Computed values

At the DFT (PBEsol) level, rhombohedral Sb (R-3m) (at 0.5 GPa) shows an unscreened plasma frequency along c of 1.919 eV.
According to AM05, WC-type niobium nitride (under 3 GPa pressure) (remark: doubtful) has an unscreened plasma frequency along c of 1.452 eV. In experiments on NbN (Fm-3m), the plasma energy is 8.89 eV (film, Drude-Lorentz fit to a published dielectric function).
According to DFT (PBEsol), PtCu (I41/amd) (remark: doubtful) has an unscreened plasma frequency along c of 4.610 eV.
At the r2SCAN meta-GGA level, Pt2Al3 (P-3m1) (+3% biaxial strain parallel to (0001)) (remark: doubtful) shows an unscreened plasma frequency along c of 4.427 eV.